Simulation summary

| Compound | Space group | Case | lab value | Method | Cell volume per atom [Å³/atom] |
|---|---|---|---|---|---|
| Mg2ZnO3 | P-6m2 | -1.2% [1-100] uniaxial strain | - | MACE-MPA-0 (machine-learned potential) | 11 |
| fcc calcium | Fm-3m | pressure: 2 GPa | Ca (Fm-3m) at ambient pressure: volume = 43.63 Å³/atom (299 K, diffraction) | PBEsol | 37 |
| potassium niobate | Pm | - | volume = 13.00 Å³/atom (diffraction) | PET-OMAD-S (machine-learned potential) | 13 |
| corundum vanadium sesquioxide | - | - | volume = 9.88 Å³/atom (diffraction) | PBEsol | 9 |
| Fe2PBr | R-3m | pressure: 3 GPa | - | PET-OMat-S (machine-learned potential) | 15 |
| Mn6Ga2CN | P4/mmm | - | - | PBE | 11 |
| Sc5InN6 | Cmmm | biaxially strained by -1% in the (001) plane | - | MACE-MPA-0 (machine-learned potential) | 12 |
| Zn2CrFe3O8 | R-3m | - | - | PBE+U | 11 |